{"formula": "rock-salt niobium carbide", "sg": "No. 225", "xc": "PET-MAD (a learned potential that was trained on r²SCAN), at its own relaxed structure and not DFT's", "atomic volume [Å³/atom]": 11, "experimental value": "volume 11.16 Å³/atom (diffraction)"}
{"formula": "zinc telluride (ZnTe)", "sg": "No. 216", "case": "structure relaxed with r2SCAN+rVV10", "xc": "DFT (r2SCAN)", "remark": "of the electrons alone, at long wavelengths", "index of refraction (n)": 2.80, "birefringence magnitude": 0.000, "experimental value": "refractive index 3.06 (zincblende, single crystal, at 589 nm, 298 K)"}